We ran PET-MAD-S 1.6 (machine-learned potential) on Ga₂MgPt₂Zn₂ in R3̄m (remark: without LO-TO splitting) and found that its maximum zone-center phonon frequency (no LO-TO splitting) is 284 cm^-1.
When CuGaMgPt in F4̄3m is calculated with PET-OMAD-S (machine-learned potential) (remark: without LO-TO splitting), the maximum zone-center phonon frequency (no LO-TO splitting) is 298 cm^-1.
When Al₂Ga₄P₅Sb in P3m1 (in the Ga₄Al₂As₅Sb lattice) is calculated with hybrid DFT (HSE06) (remark: without LO-TO splitting), the maximum zone-center phonon frequency (no LO-TO splitting) is 407 cm^-1.
We ran DFT-PBEsol on Ir₂O₈TaV in Immm (remark: without LO-TO splitting) and found that its maximum zone-center phonon frequency (no LO-TO splitting) is 802 cm^-1.
When CoGeIrMn in F4̄3m is calculated with hybrid DFT (HSE06) (remark: without LO-TO splitting), the maximum zone-center phonon frequency (no LO-TO splitting) is 260 cm^-1.
When Zr2VMo2 in R-3m is calculated with PET-MAD-S 1.6 (machine-learned potential) (remark: without LO-TO splitting), the maximum zone-center phonon frequency (no LO-TO splitting) is 233 cm^-1.
When AgO₂Sr in P4/mmm is calculated with hybrid DFT (HSE06) (remark: without LO-TO splitting), the maximum zone-center phonon frequency (no LO-TO splitting) is 557 cm^-1.
When AgI₅Zn₂ in P1 (under 4.5 GPa) is calculated with DFT-PBEsol (remark: without LO-TO splitting), the maximum zone-center phonon frequency (no LO-TO splitting) is 215 cm^-1.
When In₇Sn₂ in P3̄1m is calculated with DFT (r2SCAN) (remark: without LO-TO splitting), the maximum zone-center phonon frequency (no LO-TO splitting) is 102 cm^-1.
When NOS₂ in P1̄ (under 6 GPa) is calculated with rVV10 (remark: without LO-TO splitting), the maximum zone-center phonon frequency (no LO-TO splitting) is 1098 cm^-1.
We ran DFT (LDA) on open-framework Si (Si24) in Cmcm (sheared by +3.38% between the [010] and [001] axes) (remark: without LO-TO splitting) and found that its maximum zone-center phonon frequency (no LO-TO splitting) is 533 cm^-1. In experiments on unstrained Si (diamond cubic, Fd-3m), the highest zone-centre phonon is 520 cm⁻¹ (single crystal, micro-Raman).
When rock-salt ITl is calculated with optB88-vdW (remark: without LO-TO splitting), the maximum zone-center phonon frequency (no LO-TO splitting) is 53 cm^-1. Experimentally, ITl (CsCl type, Pm-3m) has a zone-centre TO phonon of 52 cm⁻¹.
When CaO2 in Immm is calculated with DFT (r2SCAN) (remark: without LO-TO splitting), the maximum zone-center phonon frequency (no LO-TO splitting) is 902 cm^-1.
When CsNa2As in Fm-3m is calculated with SOGGA (remark: without LO-TO splitting), the maximum zone-center phonon frequency (no LO-TO splitting) is 138 cm^-1.
We ran PET-MAD-S 1.6 (machine-learned potential) on ordered Ta₀.₅Nb₁.₅Ni in Amm2 ((100) plane strained biaxially by -1.6%) (remark: without LO-TO splitting) and found that its maximum zone-center phonon frequency (no LO-TO splitting) is 265 cm^-1.
When C15 TaV2 in Fd-3m (-1.6% biaxial strain in the (111) plane) is calculated with DFT (r2SCAN) (remark: without LO-TO splitting), the maximum zone-center phonon frequency (no LO-TO splitting) is 368 cm^-1.
When As₆Ge₃HgZn₂ in C2 is calculated with DFT (r2SCAN) (remark: without LO-TO splitting), the maximum zone-center phonon frequency (no LO-TO splitting) is 277 cm^-1.
When Al₆CuGeLa₂ in P4mm is calculated with DFT-PBEsol (remark: without LO-TO splitting), the maximum zone-center phonon frequency (no LO-TO splitting) is 347 cm^-1.
When AlGaInP₃ in C222₁ is calculated with DFT (r2SCAN) (remark: without LO-TO splitting), the maximum zone-center phonon frequency (no LO-TO splitting) is 431 cm^-1.
When AlFe₂ in I4/mcm is calculated with SevenNet-l3i5 (machine-learned potential) (remark: without LO-TO splitting), the maximum zone-center phonon frequency (no LO-TO splitting) is 546 cm^-1.
When BaBeGeO₄ in Cm is calculated with MACE-MPA-0 (machine-learned potential) (remark: without LO-TO splitting), the maximum zone-center phonon frequency (no LO-TO splitting) is 825 cm^-1.
We ran PET-OMat-S+D3(BJ) (machine-learned potential) on BaAg2SnS2Se2 in C2 (+2% biaxial strain in the (001) plane) (remark: without LO-TO splitting) and found that its maximum zone-center phonon frequency (no LO-TO splitting) is 327 cm^-1.
When Sn2Cd2ZnTe5 in R3m is calculated with DFT-PBEsol (remark: without LO-TO splitting), the maximum zone-center phonon frequency (no LO-TO splitting) is 162 cm^-1.
We ran DFT-PBEsol on Ba₂Ga₃Si in P6/mmm ((112̄0) plane strained biaxially by -3%) (remark: without LO-TO splitting) and found that its maximum zone-center phonon frequency (no LO-TO splitting) is 343 cm^-1.